Formula & Space group & Case & expt. & Method & Remark & Result \\
\hline
Li$_{4}$TeO$_{5}$ & #2 & -1.5% (010) biaxial strain & - & MACE-MPA-0 (machine-learned potential) & - & energy relative to the unstrained structure 2.605 meV per atom; mean in-plane stress σ$_{∥}$ (positive = tensile) -2.959 GPa \\
3R-molybdenum(IV) sulfide & - & - & MoS2 (P63/mmc): electron mass 0.85 m_e (approximate, electron-doped surface layer, density of order 1e13 cm-2, ARPES) & GFN1-xTB (tight binding) & doubtful: it relaxed to a cell whose proportions differ from the given one's by over 8% & CBM effective mass 0.80 m_0 \\
forsterite (magnesium orthosilicate) & - & -3% uniaxial deformation along [100] & - & rigid-ion Morse (force field) & - & energy relative to the unstrained structure 4.474 meV per atom; stress along the uniaxial loading direction (positive for tension) -4.591 GPa \\
TiSiC$_{2}$ & #160 & biaxially strained by +2% in the (0001) plane, cell otherwise fixed & - & r2SCAN & - & m$_{h}$* (harmonic average over directions) 1.364 m_0; energy relative to the unstrained structure 13.10 meV per atom; mean in-plane stress σ$_{∥}$ (positive = tensile) 8.560 GPa \\
NaLiNb2S6 & R32 & - & - & SevenNet-0 (machine-learned potential) & without LO-TO splitting & top zone-centre optical mode 390 cm⁻¹ \\
La$_{2}$ScNb & #25 & - & - & LDA & - & heat of formation 0.36 eV per atom \\
RuCuAl$_{2}$ & #123 & biaxially strained by -3% in the (100) plane, cell otherwise fixed & - & PBE & without LO-TO splitting & top zone-centre optical mode 438 cm⁻¹ \\
WGa3 & I4/mmm & - & - & PBE & - & volume 15.6 Å³ per atom \\
Mg$_{2}$HgIn$_{2}$Sn & #6 & - & - & MACE-MPA-0 (machine-learned potential) & - & G$_{H}$ 6.32 GPa; modulus of elasticity (Hill average) 17.97 GPa; ν (Hill average) 0.421; aggregate compressional wave velocity V$_{P}$ 2.623 km s⁻¹; aggregate shear-wave velocity V$_{S}$ 0.970 km s⁻¹; Θ$_{D}$ (elastic) 112.7 K \\
YCBr & - & two-dimensional structure & - & PBE & - & vacuum work function 4.56 eV \\
cubic CaZrO3 & Pm-3m & - & CaZrO3 (Pnma): formation enthalpy -1767 kJ/mol (298 K, Kubaschewski's thermochemical tables) & r2SCAN & - & heat of formation -3.40 eV per atom \\
MoVSe$_{4}$ & #7 & - & - & PBEsol & - & heat of formation -0.35 eV per atom \\
Mg3ZnO4 & Cmmm & -0.8% uniaxial strain along [010] & - & HSE06@PBE & - & calculated band gap 5.01 eV \\
W$_{3}$Cr$_{3}$Ga$_{2}$ & #25 & - & - & PBE & - & heat of formation 0.08 eV per atom \\
MgZn$_{2}$O$_{3}$ & #156 & +0.75% (10$\bar{1}$0) biaxial strain & - & PBEsol & - & CBM effective mass 0.22 m_0 \\
Hg2STe & P4/nmm & at 3 GPa & - & LDA & - & D(E) averaged from about 0.2 eV below to about 0.2 eV above E$_{F}$ 0.458 states/eV per atom \\
Sn (tin) & #74 & -1.5% (001) biaxial strain & unstrained Sn (I41/amd): volume 27.05 Å³/atom (diffraction) & LDA & - & volume 25.8 Å³ per atom \\
vysotskite (palladium(II) sulfide) & - & under an applied pressure of 3 GPa & PdS (P42/m) at ambient pressure: volume 17.08 Å³/atom (diffraction) & PBEsol & - & volume 16.6 Å³ per atom \\
BN & F-43m & - & BN (hexagonal (layered), P63/mmc): smallest direct gap 6.42 eV (film, 300 K, photocurrent excitation spectroscopy) & r²SCAN+rVV10 & - & calculated E$_{g}$ (direct) 9.535 eV \\
ZrSe3 & P21/m & +1% uniaxial strain along [010] & - & PBE+D3(BJ) & - & D(E) averaged from about 0.2 eV below to about 0.2 eV above E$_{F}$ 0.081 states/eV per atom; energy relative to the unstrained structure 0.665 meV per atom; stress along the uniaxial loading direction (positive for tension) 1.130 GPa \\
CdZnSSe & #25 & +0.8% (001) biaxial strain & - & SevenNet-0 (machine-learned potential) & - & energy relative to the unstrained structure 0.488 meV per atom; mean in-plane stress σ$_{∥}$ (positive = tensile) 0.391 GPa \\
C14 NbMn$_{2}$ & - & - & - & LDA & - & volume 12.5 Å³ per atom \\
GaAs (gallium(III) arsenide) & - & +1.5% (001) biaxial strain & unstrained GaAs (F-43m): highest zone-centre phonon 269 cm⁻¹ (far-infrared ellipsometry) & optB88-vdW & without LO-TO splitting & top zone-centre optical mode 248 cm⁻¹ \\
TiTaS$_{2}$Te$_{2}$ & - & two-dimensional structure, -2% equibiaxial in-plane strain & - & PBEsol & - & vacuum work function 4.61 eV \\